Computed values

HgZn4Te5 (mercury zinc telluride) in I-4m2, applied [100]–[001] shear of +3.6%; HSE06 (remark: without LO-TO splitting); top zone-centre optical mode: 195 cm⁻¹
CuAgAl2Te4 (copper silver aluminum telluride) in I-4; PBEsol; volume: 28.4 Å³/atom
VRuPtAu intermetallic in Pmmm, (100) plane strained biaxially by +3%; PBEsol; net magnetization: 0.10 Bohr magnetons per atom
Au2Ca2PSb in P3m1; PBEsol; elastic stiffness c33: 54.92 GPa; elastic stiffness c44: 29.37 GPa; isotropic Poisson ratio (VRH): 0.283; longitudinal wave speed c_L in a polycrystal: 3.603 km/s; aggregate shear-wave velocity V_S: 1.981 km/s; θ_D from the mean sound velocity: 233.4 K
AsLi2PZn2 in Cm; PBEsol; electron band mass: 0.18 m_0
NaAg4Cl5 (sodium silver chloride) in I4/mmm; r2SCAN; frequency of the lowest Γ-point optical mode (negative values denote imaginary frequencies): 23.47 cm⁻¹
Fe3RuAl8 intermetallic in Immm; PBEsol (remark: doubtful: it relaxed to a cell whose proportions differ from the given one's by over 8%); E_f: -0.44 eV/atom
KNaNb2O6 in R3m; SevenNet-l3i5 (machine-learned potential); elastic stiffness c44: 11.05 GPa; highest phonon frequency at q = 0 for the cell used in the calculation: 883.4 cm⁻¹; isotropic Poisson ratio (VRH): 0.412; longitudinal wave speed c_L in a polycrystal: 5.863 km/s; aggregate shear-wave velocity V_S: 2.268 km/s; θ_D from the mean sound velocity: 322.7 K [expt.: KNaNb2O6 (alloy, Amm2): Debye temperature = 513.1 K (from elastic constants, ultrasonic interferometry at 2.7-10.8 GPa)]
Ba3Hf3Sb2P4 in P-1; PET-MAD-S 1.6 (machine-learned potential); frequency of the lowest Γ-point optical mode (negative values denote imaginary frequencies): 58.54 cm⁻¹
CMoNRu in Amm2; r2SCAN; a-axis length: 2.912 Å; unit cell dimension b: 5.584 Å; c-axis length: 9.894 Å; ρ: 9.210 g/cm^3; ⟨d_NN⟩: 2.095 Å
TaIr3Al2 intermetallic in P4/mmm; r2SCAN; E_f: -0.96 eV/atom
GeMgS3Sn in P3m1; r2SCAN; hole effective mass (harmonic mean over directions): 0.221 m_0
SrCa3Ge2O8 in Pm; PBEsol+D3(BJ); volume: 11.9 Å³/atom
LiYPdPb in F-43m; r2SCAN; hole effective mass (harmonic mean over directions): 0.199 m_0
AsLa3S2 in Immm; MS-PBEl; volume: 26.9 Å³/atom
rhombohedral AlLaO3, ε_[0001] = -0.8%, uniaxial; MS1; strain energy per atom: 0.900 meV/atom; uniaxial stress (+ tensile, − compressive): -3.033 GPa
ZnSc2SeTe3 in P1; PBEsol; volume: 31.7 Å³/atom
InO4P in Cmmm, applied [010]–[100] shear of +3.6%; HSE06; ⟨d_NN⟩: 1.762 Å; distance from phosphorus to the closest atom in its first coordination shell: 1.625 Å; longest P–neighbour distance in the first coordination sphere: 1.816 Å
MgZnSe2 (magnesium zinc selenide) in Cm; PBEsol; static dielectric constant: 8.7
AsBiGa3P in Imm2; PBEsol; E_f: -0.14 eV/atom
MgLuZn in P-62m; HSE06; E_f: -0.26 eV/atom
C4CrSi2Ti in P3m1; PBEsol; bulk elastic modulus: 197 GPa
Bi2GeSeTe3 in R3m, (11-20) biaxial strain, ε_∥ = +3.6%, ε_⊥ = 0; GFN1-xTB (tight binding); strain energy per atom: 24.18 meV/atom; average in-plane stress (tensile positive): 2.833 GPa
AuAg intermetallic in Pmma; r2SCAN; electronic DOS in a window of about ±0.4 eV centered on the Fermi energy: 0.271 states/eV per atom; unscreened plasma energy averaged over polarisation directions: 8.144 eV; mean ρ_0 × λ over crystal directions: 10.27 10⁻¹⁶ Ω m² [expt.: Au0.5Ag0.5 (alloy, Fm-3m): plasma energy = 9.02 eV (film, Drude term of a Drude plus two-critical-point model)]